DFT results

formula  symmetry  system  expt.  theory  calculated E_g [eV]
CaC2-type barium peroxide  -  -  -  GW (G0W0@PBE)  3.90
hexagonal chromium disilicide  -  -  band gap = 0.34 eV (300 K, bulk sample)  HSEsol  1.36
antifluorite magnesium silicide  -  -  band gap = 0.77 eV (extrapolated to 0 K)  B3LYP  1.21
B1 barium selenide  -  -1.5% equibiaxial strain in (001)  unstrained BaSe (NaCl type, Fm-3m): band gap = 3.42 eV (single crystal, 2 K, indirect, X conduction band to Γ valence band)  PBE0@PBE  3.35
cubic boron arsenide  F-43m  -2.4% equibiaxial strain in (001)  unstrained BAs (cubic (zinc blende), F-43m): band gap = 1.82 eV (single crystal, 300 K, UV-visible absorption)  GW (G0W0@PBE)  1.46
CaCuSb  P63/mmc  -  -  PBEsol  0.00
InSc2N3  I-4m2  -  -  PBEsol  1.88
calcium cyanamide  R-3m  -  -  HSE06@PBE  4.80
alpha-lithia  -  -  band gap = 8.0 eV  r2SCAN  5.74
antifluorite Li2S  Fm-3m  +1.2% biaxial strain in the (111) plane  -  GW (G0W0@PBE)  4.97
delafossite LaCuO2  R-3m  at 4 GPa  -  r2SCAN  2.78
greenockite (cadmium(II) sulfide)  -  -  band gap = 2.42 eV  PBE+D3  1.22
LaRu2P2  I4/mmm  lattice fixed to that of LaNi2P2  unstrained LaRu2P2 (I4/mmm): band gap = 0 eV (a metal, no gap)  PBEsol  0.00
FeB-type lanthanum monosilicide  -  -  band gap = 0 eV (metallic, no gap)  PBEsol  0.00
antifluorite lithium selenide  Fm-3m  -  -  PBE+D3(BJ)  3.40
wurtzite ZnTe  P63mc  -  ZnTe (P63mc): band gap = 2.3 eV (nanostructure, micro-photoluminescence of single nanowires at room temperature)  PW91  1.32